Calculated properties

revTPSS run on W5Si3-type pentavanadium trisilicide finished: V spin moment = 0.00 μ_B
PBE+D3 run on zincblende zinc telluride finished: longitudinal sound speed = 3.75 km s⁻¹, shear wave velocity = 2.01 km s⁻¹, Debye temperature = 218 K; vs experiment: longitudinal speed of sound = 3.8 km/s (298 K), Debye temperature = 223 K
r2SCANh run on V₄KO₁₀ in Cmcm, orthorhombic finished: cell volume per atom = 13.1 Å³ per atom; vs experiment: volume = 13.26 Å³/atom (diffraction)
r²SCAN run on Ti₁₀SrBa₉O₃₀ in P4, tetragonal, on the r2SCAN+D4 structure finished: ε_inf = 5.51